With AM05, we obtain for InAl2P2Sb (Cm, no. 8) an E_f of -0.28 eV/atom. Calculations on WTiSSe2Te (P3m1) with hybrid DFT (HSE06) (remark: doubtful: it includes the strain energy of another functional's geometry) yield an E_f of -0.77 eV/atom. Calculations on NbRu2Co (Pmm2, no. 25) with DFT (r2SCAN) yield an E_f of -0.09 eV/atom. With mBEEF, we obtain for MoCr2Ge (Ama2) (remark: doubtful: it includes the strain energy of another functional's geometry) an E_f of 0.05 eV/atom. Calculations on PtCu3 (Pmm2, no. 25) with OFR2 yield an E_f of -0.09 eV/atom. Measurements on PtCu3 (Pm-3m) find a formation enthalpy of -43.19 kJ/mol, or -0.1119 eV/atom (powder, direct synthesis calorimetry). With DFT (PBEsol), we obtain for RuPt4Zn (P4/mmm, no. 123) an E_f of -0.20 eV/atom. Calculations on Na2FeRuSe6 (R-3) with TM (remark: doubtful: it includes the strain energy of another functional's geometry) yield an E_f of -0.26 eV/atom. Calculations on BeZn4Te5 (I-4, no. 82) with DFT (PBEsol) yield an E_f of -0.39 eV/atom. Calculations on La6Bi3PS2 (C2/m, no. 12) with DFT (r2SCAN) yield an E_f of -1.73 eV/atom. With MACE-MPA-0 (machine-learned potential), we obtain for Ca2Cu2ZnO2S2 (I4/mmm) an E_f of -1.47 eV/atom. Calculations on ordered Hf0.75Ti0.25Pd3 (P-3m1, no. 164) with DFT (PBEsol) yield an E_f of -0.84 eV/atom. With SevenNet-l3i5+D3(BJ) (machine-learned potential), we obtain for C16H12O2 (P21) an E_f of -0.09 eV/atom. With PET-MAD-S 1.6 (machine-learned potential), we obtain for IrGa (Pnma, no. 62) an E_f of -0.35 eV/atom. Measurements on IrGa (Pm-3m) find a formation enthalpy of -86.6 kJ/mol, or -0.4488 eV/atom (298 K, direct synthesis calorimetry). Calculations on Ag2CuSnTe4 (Ama2, no. 40) with PET-OMat-S (machine-learned potential) yield an E_f of -0.13 eV/atom. Calculations on Sr8CuN4 (R-3m, no. 166) with DFT (PBEsol) yield an E_f of -0.53 eV/atom. Calculations on nickel monoaluminide (Pmmn, no. 59) with optB88-vdW (remark: doubtful: it includes the strain energy of another functional's geometry) yield an E_f of -0.60 eV/atom. When NiAl (β′, Pm-3m) is measured, the formation enthalpy is -118 kJ/mol (298 K). With PET-OMat-S+D3(BJ) (machine-learned potential), we obtain for MgCdZn2Se2S2 (Cm, no. 8) an E_f of -0.85 eV/atom. Calculations on Cr2Ru5Rh5 (Pmmm, no. 47) with DFT (r2SCAN) yield an E_f of 0.10 eV/atom. With MACE-MPA-0 (machine-learned potential), we obtain for TiMoPt4 (Pmmm, no. 47) an E_f of -0.62 eV/atom. With PET-MAD-S 1.6 (machine-learned potential), we obtain for Al4B3P3As4 (R3m, no. 160) an E_f of -0.19 eV/atom. Calculations on CuAuBiSn2 (P3m1, no. 156) with AM05 yield an E_f of 0.10 eV/atom. Calculations on SrNiSn2Ge (I4mm, no. 107) with DFT (PBEsol) yield an E_f of -0.51 eV/atom. Calculations on BaCaSeTe (R3m) with RPA@r2SCAN yield an E_f of -2.11 eV/atom. Calculations on BiSe2 (R-3m) with OFR2 (remark: doubtful: it includes the strain energy of another functional's geometry) yield an E_f of -0.17 eV/atom.